DFT results

PBEsol gives Ba3CdN2O (P4/mmm) an elastic constant C33 of 158.2 GPa, an elastic constant C44 of 23.88 GPa, a ν (Hill average) of 0.284, a polycrystalline longitudinal elastic wave velocity vl of 4.144 km/s, a shear sound speed (polycrystalline) of 2.275 km/s and a Debye characteristic temperature from elastic data of 267.8 K.
DD-r2SCANH+SOC predicts that ScBiO4 (P2/c) has a calculated electronic band gap of 3.1 eV.
SevenNet-0 (machine-learned potential) predicts that Ta2NbSb (Ama2) has a lowest zone-center optical phonon frequency (negative if imaginary) of 101.4 cm-1.
rVV10 gives SnC2N2S2 (P-1) a calculated minimum direct band gap of 2.384 eV. Experimentally, it has an optical gap of 3.37 eV (powder, diffuse reflectance).